DFT results

DFT-r2SCAN run on Ru3Co2Ni in P4/mmm, on the lattice of Fe3Co2Ni finished: density of states within about 0.2 eV of the Fermi level = 0.972 states/eV per atom, spin polarisation near the Fermi level = 2.46 %, largest spin moment on one atom = 1.954 μB
PBE+U run on Al2 Cu1 In1 O4 in P-6m2, No. 187 finished: volume = 11.2 Å³/atom
GW (G0W0@PBEsol) run on m-HfO2 finished: computed smallest direct gap = 5.854 eV [measured: smallest direct gap 5.61 eV (monoclinic, powder, 300 K, diffuse reflectance)]
SevenNet-l3i5 (machine-learned potential) run on LaYO3 in P3m1, on the lattice of LaScO3 (remark: without LO-TO splitting) finished: highest zone-center phonon = 501 cm-1
Stillinger-Weber (force field) run on S1 Se3 Te2 Zn6 in P3m1, No. 156 finished: lowest optical phonon at the zone centre (negative if imaginary) = 35.85 cm⁻¹
PBE+D3(BJ) run on Ga2TeSe in R3m finished: elastic constant C13 = 12.38 GPa, elastic constant C33 = 35.39 GPa, elastic constant C44 = 12.07 GPa, Poisson's ratio (Hill average) = 0.235
SCAN run on Mo2S3Se, sheet, +0.5% biaxial strain in its plane finished: hole mass (harmonic mean over directions) = 2.675 m_e, energy relative to the unstrained cell = 0.827 meV/atom, mean in-plane stress, positive in tension = 0.795 N/m
BLYP run on Ru1 Si4 W1 in C2/m, No. 12 finished: volume = 14.3 Å³/atom
DFT-PBE run on Cu1 H3 K1 in Pm-3m, No. 221 finished: formation energy = 0.05 eV/atom
vdW-DF-cx run on InCu2 in P-3m1 finished: density of states within about 0.2 eV of the Fermi level = 0.299 states/eV per atom
GW (G0W0@PBE) run on cubic BaSnO3 in Pm-3m finished: computed band gap = 2.11 eV [measured: band gap 3.1 eV (perovskite)]
DFT-PBEsol run on P4 Te1 Ti2 in P-6m2, No. 187 finished: density of states within about 0.2 eV of the Fermi level = 0.516 states/eV per atom
SevenNet-0 (machine-learned potential) run on Al5 Rh2 Ru3 in P4/mmm, No. 123, under biaxial strain of -1% in the (100) plane finished: energy relative to the unstrained cell = 2.086 meV/atom, mean in-plane stress, positive in tension = -2.353 GPa
PET-MAD-S 1.6 (machine-learned potential) run on As1 Cu1 N2 in I-42d, No. 122 finished: volume = 11.0 Å³/atom
DFT-PBE run on cubic BaTiO3 in Pm-3m finished: volume = 13.1 Å³/atom [measured: volume 12.86 Å³/atom (diffraction)]
DFT-PBE run on Co1 Cu1 Ni1 in P3m1, No. 156 finished: lattice constant a = 2.507 Å, lattice constant c = 6.214 Å, density = 8.894 g/cm³, mean distance to the nearest neighbour = 2.475 Å
PBE+U run on GdNi4Cd2 in I4/mcm finished: formation energy = -0.11 eV/atom
DFT-PBE run on wurtzite ZnTe in P63mc, No. 186 finished: computed band gap = 1.09 eV [measured: ZnTe (P63mc): band gap 2.3 eV (nanostructure, micro-photoluminescence of single nanowires at room temperature)]
vdW-DF-cx run on 4H-ZnS finished: computed smallest direct gap = 2.390 eV [measured: band gap 3.85 eV (4H)]
DFT-PBE run on B20 RuSi, +3% (001) biaxial strain, out-of-plane dimension fixed (remark: doubtful: the gap is so narrow that the bands may be crossed or inverted) finished: computed band gap = 0.11 eV [measured: unstrained RuSi (P213): band gap 0.26 eV (electrical transport)]
DFT-PBEsol run on Cu1 O8 S2 Sb1 in Pm, No. 6, under biaxial strain of -2.4% in the (001) plane finished: longest distance from Cu to its first shell of neighbours = 2.031 Å, strain normal to the (001) plane = 1.064 %
GFN1-xTB (tight binding) run on SiSn in Fmmm, -3.6% biaxial strain in the (010) plane (remark: doubtful: it relaxed to a cell whose proportions differ from the given one's by over 8%) finished: lowest optical phonon at the zone centre (negative if imaginary) = -40.55 cm⁻¹
PBE0@PBE run on Bi5Sb3Se12 in Pm finished: computed band gap = 2.04 eV
PBE+SOC run on Rh, under an applied pressure of 10 GPa finished: computed band gap = 0.00 eV [measured: Rh (Fm-3m) at ambient pressure: band gap 0 eV (a metal, no gap)]